First-principles data

In the lab, NiB (Cmcm) shows a volume of 8.02 Å³/atom (diffraction). We ran TM on nickel monoboride (NiB) (space group Cmcm, No. 63) and found that its atomic volume is 8 Å3/atom.
When ZrSn2S2Se4 (space group P-3m1, No. 164) is calculated with r2SCAN+rVV10, the atomic volume is 25 Å3/atom.
We ran DFT (r2SCAN) on MgAg2ZrSe4 (space group I-42m) and found that its harmonic average of the effective mass of holes over crystal directions is 1.720 m_e.
When Co3Cu (space group P4/mmm, No. 123) is calculated with hybrid DFT (HSE06), the E_form is 0.0 eV per atom.
When InGa4AlP6 (space group P3m1, No. 156) is calculated with DFT (PBEsol), the E_form is -0.4 eV per atom.
When V2S5 (space group C2/c) (on the lattice of Ta2S5) is calculated with DFT (r2SCAN) (remark: without LO-TO splitting), the top zone-centre optical mode is 452 cm^-1.
When Sr2PtP (space group Amm2, No. 38) is calculated with PET-OMat-S (machine-learned potential) (remark: without LO-TO splitting), the top zone-centre optical mode is 261 cm^-1.
We ran BEEF-vdW on α-TiPt (+1.12% [100]/[010] shear strain) and found that its lowest zone-centre optic mode frequency (negative when imaginary) is 64.94 cm^-1.